Computed values

According to DFT-PBEsol, wurtzite InP (space group P63mc) (1.5 GPa) has a mean atomic volume of 24.8 Å³/atom. Experimentally, InP (F-43m) at ambient pressure has a volume of 25.41 Å³/atom (diffraction). According to DFT-PBEsol, Ge2SiC (space group P-4m2) has a mean atomic volume of 16.4 Å³/atom. According to DFT-r2SCAN, ZnSnO3 (space group R3c) (remark: without LO-TO splitting) has a top zone-centre optical mode of 700 cm^-1. According to DFT-r2SCAN, Cd (space group R-3m) has an electronic DOS in a window of about ±0.2 eV centered on the Fermi energy of 0.327 states/eV per atom, a Fermi-surface average of v_F of 14.66 10⁵ m/s, a single-crystal elastic constant C11 of 48.90 GPa, a single-crystal elastic constant C12 of 52.19 GPa, a single-crystal elastic constant C13 of 48.03 GPa and a single-crystal elastic constant C33 of 103.2 GPa. According to DFT-PBEsol, CoPd2Ni (space group Cm) has a net magnetization of 0.83 μ_B/atom. At the DFT-PBE level, beta-Li3Sb shows an a of 6.551 Å, a calculated density of 3.369 g/cm³, a mean nearest-neighbour distance of 2.837 Å, a distance from lithium to the closest atom in its first coordination shell of 2.837 Å and a longest Li–X distance (X = first-shell neighbor) of 2.837 Å. Measurements on it find a = 6.56 Å (β, cubic) and a density of 3.29 g/cm³ (β). According to DFT-PBE, Hf3NbFe8 (space group P3m1) (+1.6% uniaxial strain along [0001]) has a mean atomic volume of 14.0 Å³/atom. According to DFT-PBE, LiCaAgAl (space group F-43m) (10 GPa) has a minimum optical phonon frequency ω_min at the Γ point (imaginary modes negative) of 159.7 cm^-1.